Task: estimate the DFT (PBEsol) result for InNb₆S₈ in P3, No. 143.
Answer: DOS near EF (about ±0.4 eV) 0.353 states/eV per atom, Hill-averaged shear modulus GH 65.52 GPa, Hill-averaged Young's modulus 163.9 GPa, C11 176.0 GPa, C12 56.60 GPa and C13 76.25 GPa

Q: What does PET-OMat-S (machine-learned potential) give for TiNiSi-type CoMnGe?
A: The formation energy is -0.2 eV atom⁻¹.

Q: What does r2SCAN meta-GGA give for Sb₂O₃ in Pccn, No. 56?
A: The volume is 17 Å^3/atom.
In experiments on Sb2O3 (Pccn), the volume is 16.50 Å³/atom (diffraction).

Q: What does DFT (PBEsol) give for Ta2W3Mo2 in R-3m?
A: The C33 is 412.4 GPa, the C44 is 138.5 GPa, the ν (Hill average) is 0.305, the polycrystalline longitudinal sound velocity is 5.223 km s⁻¹, the aggregate shear-wave velocity VS is 2.764 km s⁻¹ and the elastic Debye temperature θD is 364.9 K.

Q: What does r2SCAN meta-GGA give for a neutral Au vacancy (6-fold site) in SrAu3Sn3 in Pmmn (28-atom cell, from the pure elements)?
A: The energy of formation is 0.7 eV.

Q: What does HISS give for the (10-10) surface plane of Cu₂NiPd in R-3m, No. 166 (film 6.7 angstroms in thickness) (remark: doubtful)?
A: The work function is 4.6 eV.

Task: estimate the r2SCAN0 result for Ga₂Al₂NPAs₂ in C2, No. 5.
Answer: mixing enthalpy with respect to I-42m Ga₄NPAs₂ and I-42m Al₄NPAs₂ -2.395 meV atom⁻¹

Task: estimate the DFT (PBEsol) result for the (10-10) surface of HfIrIn in P-62m (8.8 Å film).
Answer: E_surf 2.0 J/m2

Q: What does MACE-MPA-0 (machine-learned potential) give for the (001) surface of Fe2Ge in I4/mmm (11.6 Å film)?
A: The E_surf is 2.6 J/m2.

Q: What does DFT (PBEsol) give for the (101) surface plane of La₄Ca₃ in I4/mmm, No. 139 (film 7.4 angstroms in thickness)?
A: The work function is 2.9 eV.

Task: estimate the HISS+SOC result for a 2D sheet of SnMgAt₄ in C2/m, No. 12 (2 layers thick).
Answer: electron affinity (EA) 3.4 eV

Q: What does DFT (PBEsol) give for the (10-10) surface plane of HfN in P6₃/mmc, No. 194 (film 5.4 angstroms in thickness) (remark: doubtful)?
A: The work function is 3.9 eV.
In experiments on HfN (Fm-3m), the work function is 3.7 eV.

Q: What does WC give for CaSrTe₄ in P4/nbm, No. 125 (remark: doubtful: it includes the strain energy of another functional's geometry)?
A: The formation energy is -1.1 eV atom⁻¹.

Q: What does r2SCAN+SOC give for neutral antisite Ga on the P sublattice (site 2 of 3) in GaIn₅P₃As₃ in Pm, No. 6 (supercell size: 24 atoms, reference: pure elements) (remark: doubtful)?
A: The energy of formation is 2.1 eV.

Q: What does DFT (PBEsol) give for GaZn₃Y₃La in R3m, No. 160?
A: The bulk modulus B0 is 63 GPa.

Task: estimate the AM05 result for a neutral vacant Zn site (12-fold site) in Zn₅YMg₇ in Cm, No. 8 (supercell size: 26 atoms, reference: pure elements) (remark: doubtful: it includes the strain energy of another functional's geometry).
Answer: energy of formation 1.4 eV